1. cubic perovskite CsCaF3 [Pm-3m], at 6 GPa: WC volume per atom 17 Å^3/atom
2. Hf2ZrCN2 [P-3m1]: PET-OMat-S (machine-learned potential) formation enthalpy -1.6 eV per atom
3. CsAu [Pm-3m], +0.5% biaxial strain in the (001) plane: RPBE calculated bandgap energy 1.0 eV [experiment: unstrained CsAu (CsCl type, Pm-3m): optical gap 2.6 eV (298 K)]
4. B2 TiRu [Pm-3m]: vdW-DF calculated bandgap energy 0.0 eV [experiment: band gap 0 eV (B2, a metal, no gap)]
5. AlBN2 [Cm]: DFT-PBEsol hole conductivity effective mass (directional harmonic mean) 0.837 m_0, shear modulus (VRH average) 165.6 GPa, VRH-averaged elastic modulus E 410.6 GPa, Γ-point frequency of the computational cell's topmost phonon branch 991.5 cm⁻¹, AlN–BN mixing energy (P63mc endmembers as reference) 333.0 meV/atom, ν_VRH 0.240
6. Li3Sb [Fm-3m], -1.5% uniaxial strain along [111]: DFT-PBEsol calculated bandgap energy 0.7 eV [experiment: unstrained Li3Sb (β, Fm-3m): band gap 1.25 eV]
7. rock-salt PbTe: DFT-PBE volume per atom 35 Å^3/atom [experiment: volume 29.18 Å³/atom (diffraction)]
8. HfNbC2 [P-3m1], on the lattice of TaNbC2: DFT-PBEsol phonon contribution to the basal-plane electrical resistivity at 300 K 43.88 μΩ-cm, ρc (phonon-limited, 300 K) 46.80 μΩ-cm, electron-phonon coupling strength λ 0.977, electron mean free path at 300 K 3.226 nm
9. α-Ta2C [P-3m1]: DFT (LDA) average DOS within approximately ±0.2 eV of the Fermi level 0.242 states/eV per atom, average vF 4.016 10⁵ m/s
10. hexagonal MoP: DFT-PBEsol volume per atom 14 Å^3/atom [experiment: volume 14.35 Å³/atom (diffraction)]
11. AlB2-type HfB2 [P6/mmm], at 5 GPa: PET-MAD-S 1.6 (machine-learned potential) volume per atom 10 Å^3/atom [experiment: HfB2 (P6/mmm) at ambient pressure: volume 9.90 Å³/atom (diffraction)]
12. Sr2AsBr [R-3m]: DFT-PBEsol εs 13
13. InGaAlP3 [P3m1]: PET-OMat-S (machine-learned potential) second-order elastic constant C44 35.76 GPa, ν_VRH 0.262, empirical Vickers hardness estimate 6.054 GPa, longitudinal acoustic velocity (polycrystalline average) 5.783 km/s, polycrystalline transverse sound velocity 3.282 km/s, ΘD (elastic) 384.1 K
14. WMoRhAl5 [P4/mmm]: DFT-PBEsol minimum optical phonon frequency ω_min at the Γ point (imaginary modes negative) 82.45 cm⁻¹, phonon contribution to the basal-plane electrical resistivity at 300 K 60.67 μΩ-cm, ρc (phonon-limited, 300 K) 68.36 μΩ-cm, electron-phonon coupling strength λ 0.724, electron mean free path at 300 K 2.451 nm
15. face-centered cubic Pt: DFT-PBEsol unit-cell edge length a 3.918 Å, ρ_calc 21.55 g/cm^3, average nearest-neighbor distance 2.770 Å, d_min(Pt–first shell) 2.770 Å, longest Pt–X distance (X = first-shell neighbor) 2.770 Å [experiment: a = 3.924 Å (fcc), density 21.4 g/cm³ (cubic)]
16. AlRu [P63/mmc]: DFT-PBEsol phonon contribution to the basal-plane electrical resistivity at 300 K 26.55 μΩ-cm, ρc (phonon-limited, 300 K) 2.966 μΩ-cm, electron-phonon coupling strength λ 0.376, electron mean free path at 300 K 9.737 nm [experiment: AlRu (Pm-3m): resistivity 14.3 μΩ cm (polycrystal, 300 K, van der Pauw)]
17. C15 TaV2 [Fd-3m], at 6 GPa: DFT-PBEsol electron-phonon resistivity at 300 K 77 μΩ-cm
18. AlB2-type NbB2 [P6/mmm], -0.5% uniaxial strain along [0001]: MACE-MPA-0 (machine-learned potential) minimum optical phonon frequency ω_min at the Γ point (imaginary modes negative) 357.2 cm⁻¹
19. zinc-blende BP [F-43m]: DFT-PBEsol electron effective mass 0.31 m_0 [experiment: electron mass 0.67 m_e (zincblende, 300 K)]
20. HfTaC [P3m1]: DFT-PBEsol bulk resistivity × MFP, basal plane 8.401 10⁻¹⁶ Ω m², ρλ figure of merit for c-axis transport 8.404 10⁻¹⁶ Ω m²
21. Al4P3As [P-4m2]: GFN1-xTB (tight binding) bulk elastic modulus 70 GPa
22. cubic GaSb, at 2 GPa: PET-OMAD-S (machine-learned potential) volume per atom 27 Å^3/atom
23. AlBNP [R3m]: PBE+D3(BJ) unit-cell edge length a 3.152 Å, c-axis lattice parameter 15.85 Å, ρ_calc 3.025 g/cm^3, average nearest-neighbor distance 1.764 Å, d_min(N–first shell) 1.591 Å, longest N–X distance (X = first-shell neighbor) 1.591 Å
24. hexagonal TiB2: DFT-r2SCAN volume per atom 9 Å^3/atom [experiment: volume 8.59 Å³/atom (diffraction)]
25. fluorite-type CoSi2: PET-MAD-S 1.6 (machine-learned potential) (remark: without LO-TO splitting) highest optical phonon frequency at Γ 305 cm⁻¹
26. MoSb [P-6m2]: DFT-r2SCAN formation enthalpy 0.2 eV per atom
27. rock-salt HfC: BLYP average DOS within approximately ±0.2 eV of the Fermi level 0.139 states/eV per atom
28. rock-salt CsF, at 2 GPa: PET-OMAD-S (machine-learned potential) shear modulus (VRH average) 12.25 GPa, VRH-averaged elastic modulus E 32.92 GPa, second-order elastic constant C11 68.66 GPa, second-order elastic constant C12 18.21 GPa, second-order elastic constant C44 7.21 GPa, ν_VRH 0.343 [experiment: CsF (Fm-3m) at ambient pressure: C12 12.45 GPa (300 K), Poisson's ratio 0.318 (Voigt-Reuss-Hill average of Haussühl's measured elastic constants); CsF (NaCl structure, Fm-3m) at ambient pressure: shear modulus 9.61 GPa (polycrystal, 298 K, Voigt-Reuss-Hill average of single-crystal constants, from single-crystal elastic constants), Young's modulus 25.41 GPa (polycrystal, 298 K, Voigt-Reuss-Hill average of single-crystal constants, from single-crystal elastic constants), C11 44.06 GPa (single crystal, 298 K, adiabatic, ultrasonic), C44 7.03 GPa]
29. zinc-blende GaP [F-43m], +1.5% biaxial strain in the (001) plane, other dimensions held: DFT-PBEsol average nearest-neighbor distance 2.379 Å, d_min(P–first shell) 2.379 Å, longest P–X distance (X = first-shell neighbor) 2.379 Å
30. half-Heusler TiCoSb [F-43m]: PET-OMAD-S (machine-learned potential) volume per atom 16 Å^3/atom
31. elpasolite Cs2NaYF6: PET-OMAD-S (machine-learned potential) (remark: without LO-TO splitting) highest optical phonon frequency at Γ 466 cm⁻¹ [experiment: highest zone-centre phonon 468 cm⁻¹]
32. B1 CaS: DFT-PBE volume per atom 23 Å^3/atom [experiment: volume 23.03 Å³/atom (diffraction)]